DFT results

Crystal & Symmetry & Method & Volume [Å^3/atom] & experiment \\
\hline
Y₅SnTe₄ & I4/m, #87 & r²SCAN+rVV10 & 29.2 & - \\
Tl₃Sc₂CrS₆ & C2/m, #12 & DFT-r2SCAN & 22.4 & - \\
Ag2InAl & Pmm2 & DFT-r2SCAN & 18.5 & - \\
Li₃PrPm₂Te₆ & C2/m, #12 & r²SCAN+rVV10 & 30.0 & - \\
KLi₂Sb₃S₆ & C2/m, #12 & DFT-r2SCAN & 23.4 & - \\
V4MoSn & P4/mmm & DFT-r2SCAN & 15.2 & - \\
ordered Sr₀.₅Ca₀.₅Mg₂Pt & Amm2, #38 & DFT-r2SCAN & 23.8 & - \\
Sr₂C₂At & C2/c, #15 & r²SCAN+rVV10 & 26.5 & - \\
Cs3BP2 & C2/c & r²SCAN+rVV10 & 36.0 & volume 36.78 Å³/atom (diffraction) \\
V₅Si₃ (pentavanadium trisilicide) & I4/mcm, #140 & DFT-r2SCAN & 13.0 & volume 13.21 Å³/atom (diffraction) \\
Na₂UO₂Cl₄ & C2/m, #12 & r²SCAN+rVV10 & 28.8 & - \\
Tl5AsSe & P21/m & r²SCAN+rVV10 & 30.4 & - \\
CuVS2 & P63/mmc & DFT-r2SCAN & 16.4 & - \\
Sc₂Nb₃Si₃ & Amm2, #38 & DFT-r2SCAN & 17.3 & - \\
SrLa₃As₄ & P2/c, #13 & r²SCAN+rVV10 & 29.8 & - \\
Sc₃Zn₄Ge₄ & C2/m, #12 & DFT-r2SCAN & 17.4 & - \\
Ba₂Pt₃ZnSi₄ & P4̄m2, #115 & DFT-r2SCAN & 19.7 & - \\
NaBiB₂O₅ & C2, #5 & DFT-r2SCAN & 13.4 & - \\
Na2Tl3Br5 & C2/m & r²SCAN+rVV10 & 31.4 & - \\
BaCuGa₂Si & Imm2, #44 & DFT-r2SCAN & 20.5 & - \\
Ca₃Sb₂Te₂S₄ & R3̄m, #166 & r²SCAN+rVV10 & 26.2 & - \\
Cu3P4S3Br3 & Pnma & DFT-r2SCAN & 23.7 & - \\
Hf₂Zn₃Ga₃ & Pmmm, #47 & DFT-r2SCAN & 16.1 & - \\
SrP₂O₆ (strontium metaphosphate) & C2/c, #15 & DFT-r2SCAN & 14.3 & SrP2O6 (P21/c): volume 13.76 Å³/atom (diffraction) \\